{"formula": "Fe3Ni2", "sg": "C2/m, #12", "case": "-2.25% uniaxial strain parallel to [001]", "xc": "r2SCAN", "magnetic moment per atom [μ_B/atom]": 1.9, "experiment": "unstrained Fe0.6Ni0.4 (alloy, Fm-3m): saturation moment per atom = 1.78 μB (magnetisation)"}
{"formula": "GeSi5C6", "sg": "P3m1", "case": "+3% uniaxial strain along [11-20], other dimensions held", "xc": "HSE06@PBE", "calculated VBM–CBM gap [eV]": 2.3}
{"formula": "Ag4Bi", "sg": "Ccce, #68", "case": "at a pressure of 1 GPa", "xc": "r2SCAN", "DOS near EF (about ±0.2 eV) [states/eV per atom]": 0.299}
{"formula": "HZO", "sg": "Pmmn, #59", "xc": "r2SCAN", "calculated VBM–CBM gap [eV]": 4.8}
{"formula": "HfNb2CN2", "sg": "P3m1", "xc": "r2SCAN+rVV10", "DOS near EF (about ±0.2 eV) [states/eV per atom]": 0.393}
{"formula": "SrCaHfNbO6", "sg": "I-4, #82", "xc": "PBE", "remark": "doubtful: it includes the strain energy of another functional's geometry", "formation enthalpy [eV/atom]": -3.0}
{"formula": "zirconium ditelluride", "case": "2D sheet", "xc": "LDA", "work function φ [eV]": 5.1}
{"formula": "defect chalcopyrite mercury gallium selenide", "case": "-3% equibiaxial strain in (110), other strain components zero", "xc": "PBEsol", "electron effective mass m* [m_e]": 0.10}
{"formula": "Mg2ZnO3", "sg": "Pmmm, #47", "case": "at a pressure of 4.5 GPa", "xc": "PBEsol", "mean atomic volume [Å3/atom]": 9}
{"formula": "Y3AlO6", "sg": "Cm", "xc": "MACE-MPA-0 (machine-learned potential)", "Voigt–Reuss–Hill shear modulus [GPa]": 41.35, "VRH Young's modulus [GPa]": 105.1}
{"formula": "SrSc2NbO6", "sg": "R32, #155", "case": "at a pressure of 4.5 GPa", "xc": "r2SCAN+SOC", "N(EF) [states/eV per atom]": 0.583}
{"formula": "CuPt-type InAlP2", "xc": "PBE+D3", "elastic stiffness coefficient c33 [GPa]": 142.2, "elastic stiffness coefficient c44 [GPa]": 33.05, "ν (Hill average)": 0.276, "empirically estimated Vickers hardness [GPa]": 5.737, "longitudinal sound speed in the polycrystalline material [km/s]": 5.800, "speed of sound (shear waves, polycrystal) [km/s]": 3.227}
{"formula": "HfAl2", "sg": "Fd-3m, #227", "xc": "PBEsol", "mean atomic volume [Å3/atom]": 17}
{"formula": "B2 AlRu", "sg": "Pm-3m, #221", "xc": "SevenNet-l3i5 (machine-learned potential)", "remark": "without LO-TO splitting", "top zone-centre optical mode [cm⁻¹]": 237}
{"formula": "Ga4Se3Te3", "case": "sheet", "xc": "PET-OMAD-S (machine-learned potential)", "formation enthalpy [eV/atom]": -0.3}
{"formula": "bismuth", "sg": "Pmma, #51", "case": "relaxed from Pmma", "xc": "RPBE", "remark": "doubtful", "DOS near EF (about ±0.2 eV) [states/eV per atom]": 0.530}